We ran PBE+D3 on BaZnP2O7 (space group P-1) and found that its unit cell dimension a is 5.342 Å, its unit cell dimension b is 7.342 Å, its c lattice constant is 7.600 Å, its α is 102.60 °, its unit-cell angle β is 92.56 ° and its unit-cell parameter γ is 94.04 °.
When PbVO5SeF (space group Pbca) is calculated with DFT (PBEsol), the unit cell dimension a is 8.156 Å, the unit cell dimension b is 12.877 Å and the c lattice constant is 9.797 Å. As measured, it has a = 8.147, b = 13.026, c = 9.812 Å (293 K, diffraction, on the paper's own axes).
When Tm2ZnS4 (space group Pnma) is calculated with r²SCAN+D3, the unit cell dimension a is 13.236 Å, the unit cell dimension b is 7.710 Å and the c lattice constant is 6.231 Å. Experiment gives it a = 13.308, b = 7.769, c = 6.285 Å (diffraction, on the paper's own axes).
When 1T-platinum disulfide (space group P-3m1) is calculated with PBE0 (remark: it relaxed far from the starting structure), the unit cell dimension a is 3.525 Å and the c lattice constant is 6.496 Å. As measured, it has a = 3.537 Å (CdI2 type).
We ran vdW-DF-cx on Hg3Bi2S2Cl8 (space group C2/m) and found that its unit cell dimension a is 12.983 Å, its unit cell dimension b is 7.418 Å, its c lattice constant is 9.286 Å and its unit-cell angle β is 117.37 °. Experimentally, Hg3Bi2S2Cl8 (C2/m) has a = 12.938, b = 7.383, c = 9.261 Å (on the paper's own axes).
When CrB-type YSi (space group Cmcm) is calculated with DFT (PBE), the unit cell dimension a is 4.280 Å, the unit cell dimension b is 10.563 Å and the c lattice constant is 3.839 Å. When it is measured, a = 4.26, b = 10.53, c = 3.83 Å (orthorhombic Cmcm, 300 K, powder XRD, on the paper's own axes).
We ran BLYP on FeK2Ge3Se8 (space group P21) (remark: it relaxed far from the starting structure) and found that its unit cell dimension a is 7.774 Å, its unit cell dimension b is 13.605 Å, its c lattice constant is 18.574 Å and its unit-cell angle β is 97.87 °.
We ran SCAN on InTe (space group Fm-3m) and found that its unit cell dimension a is 6.204 Å. Experimentally, InTe (Fm-3m) has a = 6.154 Å.
When ferric selenite (space group P63/m) is calculated with LAK, the unit cell dimension a is 7.939 Å and the c lattice constant is 7.410 Å. In experiments on it, a = 7.872, c = 7.326 Å (single crystal, single-crystal X-ray diffraction).
We ran BLYP on manganese niobate (space group Pbcn) and found that its unit cell dimension a is 14.561 Å, its unit cell dimension b is 5.904 Å and its c lattice constant is 5.155 Å. When it is measured, a = 14.424, b = 5.761, c = 5.084 Å (diffraction, on the paper's own axes).
We ran r²SCAN+D3 on AlB2-type hafnium diboride and found that its unit cell dimension a is 3.126 Å and its c lattice constant is 3.464 Å. Experimentally, it has a = 3.137, c = 3.468 Å (AlB2 type, polycrystal, X-ray diffraction).
When alpha-Sm (space group R-3m) is calculated with rev-vdW-DF2, the unit cell dimension a is 3.603 Å and the c lattice constant is 26.007 Å. Experiment gives it a = 3.621, c = 26.25 Å (9R, hexagonal axes).
We ran DFT (PBEsol) on monoclinic gallium oxide and found that its unit cell dimension a is 12.294 Å, its unit cell dimension b is 3.052 Å, its c lattice constant is 5.819 Å and its unit-cell angle β is 103.76 °. Measurements on Ga2O3 (C2/m) find a = 4.982, c = 13.433 Å (298 K, on the paper's own axes).
When NiAs-type SnPt is calculated with optB88-vdW, the unit cell dimension a is 4.181 Å and the c lattice constant is 5.526 Å. In the lab, SnPt (P63/mmc) shows a = 4.111, c = 5.439 Å (NiAs type (B8), X-ray diffraction).
When orthorhombic SiS2 (space group Ibam) is calculated with HSE06 hybrid DFT, the unit cell dimension a is 6.285 Å, the unit cell dimension b is 10.923 Å and the c lattice constant is 5.562 Å. As measured, it has a = 5.564 Å (structure determination, on the paper's own axes).
We ran rVV10 on half-Heusler CdLiP (space group F-43m) and found that its unit cell dimension a is 6.157 Å. As measured, it has a = 6.089 Å (powder X-ray diffraction).